Computed values

- Cd1 S1 (R3m, No. 160): DFT-r2SCAN calculated smallest direct gap 1.364 eV; vs experimental value: Cd1 S1 (hexagonal, P63mc): band gap 2.53 eV
- rocksalt NaCl (Fm-3m, No. 225): GW (G0W0 from PBE) calculated smallest direct gap 8.210 eV; vs experimental value: band gap 8.5 eV
- Ruddlesden-Popper Sr2ZrO4 (I4/mmm), at 4 GPa: DFT-r2SCAN calculated smallest direct gap 3.932 eV
- ordered Sc0.25Ga0.25Al0.5N (P3m1, No. 156), -1.5% biaxial strain in the (0001) plane: PBE0 calculated smallest direct gap 5.074 eV
- MgGeN2 (P3m1), +0.8% uniaxial strain along [0001]: DFT-PBE (remark: doubtful: the gap is so narrow that the bands may be crossed or inverted) calculated smallest direct gap 0.043 eV; vs experimental value: MgGeN2 (Pna21): band gap 4.28 eV (film, optical transmittance)
- cubic Ag2O (Pn-3m): DFT-HSE06 calculated smallest direct gap 1.090 eV; vs experimental value: band gap 1.2 eV (300 K)
- BiTeCl (P63mc), +2% biaxial strain in the (0001) plane: DFT (LDA) calculated smallest direct gap 0.871 eV; vs experimental value: unstrained BiTeCl (polar hexagonal layered, P63mc): band gap 0.7 eV (optical spectroscopy)
- Cd2SeTe (P3m1): PBE0@PBE calculated smallest direct gap 1.546 eV